Computed values

| Crystal | Space group | Case | Functional | Ionization energy [eV] | measured |
|---|---|---|---|---|---|
| LaInPo2 | Amm2 | (110) surface, film 9.7 angstroms in thickness | HISS+SOC | 3.8 | - |
| YHSe2 | P21/m | sheet, 1 layer | DFT-LDA | 6.1 | - |
| NaO2Br | P21/c | (010) surface, film 5.7 angstroms in thickness | DFT (r2SCAN) | 4.8 | - |
| ordered CaCuP0.5As0.5 | P-6m2 | (11-20) surface, film 6.1 angstroms in thickness | hybrid DFT (HSE06) | 4.5 | - |
| orthorhombic PdS2 | - | atomically thin sheet, layer count 2 | DFT-LDA | 5.4 | - |
| anatase TiO2 | I41/amd | (101) surface, film 10.5 angstroms in thickness | r²SCAN+D3(BJ)-ATM | 7.8 | ionisation energy = 8.07 eV ((101) face, photoelectron spectroscopy) |
| InAlS3 | - | selenium on the sulfur site (site 1 of 3) in a sheet, 1/24 substitution | DFT-LDA | 6.9 | - |
| SrMg2O3 | Immm | (010) surface, film 6.2 angstroms in thickness | PBEsol+D3 | 3.6 | - |
| PtFeO2 | R-3m | (11-20) surface, film 5.6 angstroms in thickness | hybrid DFT (HSE06) | 5.2 | - |
| orthorhombic-I HfO2 | - | (010) surface, film 15.0 angstroms in thickness | N12 | 7.0 | - |
| CrBO4 | I-4 | (100) surface, 4.6 Å film | hybrid DFT (HSE06) | 8.7 | - |
| ordered Mg0.5Cd0.5S0.5Se0.5 | Pm | (010) surface, film 10.4 angstroms in thickness | DFT-LDA | 6.1 | - |